1. nitratine (NNaO3), P = 2 GPa: DFT (LDA) (remark: without LO-TO splitting) highest zone-center phonon 1450 cm⁻¹; vs experiment: NNaO3 (R-3c): highest zone-centre phonon = 1384 cm⁻¹ (powder, film, micro-Raman)
2. LuNaS2 (R-3m), shear strain of +3.6% between the [1-100] and [11-20] directions: DFT (LDA) hole mass (harmonic mean over directions) 0.487 m_e, energy relative to the unstrained cell 3.951 meV/atom, shear stress 1.732 GPa
3. CaCoFeO4 (Pmmn): PBE+U formation energy -2.06 eV per atom
4. AlAs2In7P6 (Pm): MACE-MPA-0+D3(BJ) (machine-learned potential) shear modulus (Hill average) 27.10 GPa, Young's modulus (Hill average) 72.18 GPa
5. CdO6Pt3 (Cmmm): DFT-PBEsol (remark: doubtful: the gap is so narrow that the bands may be inverted) hole mass (harmonic mean over directions) 0.972 m_e
6. HfN4TiZr2 (Pmm2), (001) in-plane biaxial strain of +2%: DFT-PBEsol density of states within about 0.2 eV of the Fermi level 0.306 states/eV per atom, energy relative to the unstrained cell 15.37 meV/atom, mean in-plane stress, positive in tension 10.83 GPa
7. GePdPtSi (Pmc21), -0.8% [001] uniaxial strain: revPBE density of states within about 0.2 eV of the Fermi level 0.251 states/eV per atom
8. ordered Mg0.625Zn0.375S (R3m), P = 5 GPa: DFT-PBE electron effective mass 0.41 electron masses